Computed values

r2SCAN run on HfSnO4 [I-4m2], +0.8% biaxial strain parallel to (110) finished: calculated minimum direct band gap = 4.037 eV
r2SCAN run on LuRbO2 [R-3m] finished: average volume per atom = 18.6 Å^3/atom; vs experiment: volume = 15.98 Å³/atom (diffraction)
LDA run on AgIn3As2Se2 [P-4m2] finished: lowest optical-branch frequency at the BZ center (negative for an imaginary mode) = 30.61 cm⁻¹
HSE06 run on 15R-ZnS finished: calculated E_gap = 3.44 eV; vs experiment: ZnS (zincblende, F-43m): band gap = 3.8 eV (direct)
PBEsol run on ZnY2 [P4/mmm] finished: basal-plane ρλ = 15.32 10⁻¹⁶ Ω m², product of resistivity and electron mean free path along the c direction = 22.23 10⁻¹⁶ Ω m², polycrystalline Poisson's ratio ν (Hill average) = 0.267, aggregate compressional wave velocity VP = 4.145 km s⁻¹, transverse elastic wave velocity in the polycrystal = 2.337 km s⁻¹, Debye temperature (elastic) = 264.9 K
HISS run on ZrMoN [P31m] finished: calculated E_gap = 0.00 eV
HSEsol run on RbLi2BN2 [I4/mmm], same cell size and shape as KLi2BN2 finished: calculated E_gap = 4.63 eV
HSE06 run on Pb5S4Se [C2/m] (remark: doubtful) finished: directional harmonic mean hole mass ⟨1/mh*⟩⁻¹ = 0.144 mₑ
AM05 run on Ti3VC2 [R-3m] (remark: doubtful: it includes the strain energy of another functional's geometry) finished: ΔEf = -0.64 eV per atom
r2SCAN run on Sr3TiAl2O9 [P-3m1], +0.5% biaxial strain parallel to (0001) finished: length of lattice vector a = 5.446 Å, cell length c = 6.627 Å, ρ = 4.962 g/cc, average distance from each atom to its closest neighbor = 2.068 Å, shortest Al–neighbor distance in the first coordination shell = 1.903 Å, longest Al–neighbour distance in the first coordination sphere = 1.909 Å
r2SCAN run on Sc4Au3In [R-3m], at a pressure of 3 GPa finished: length of lattice vector a = 4.797 Å, cell length c = 23.53 Å, ρ = 9.410 g/cc, average distance from each atom to its closest neighbor = 2.861 Å
PBEsol+D3 run on Al3NP2 [Imm2], at a pressure of 20 GPa finished: average volume per atom = 14.3 Å^3/atom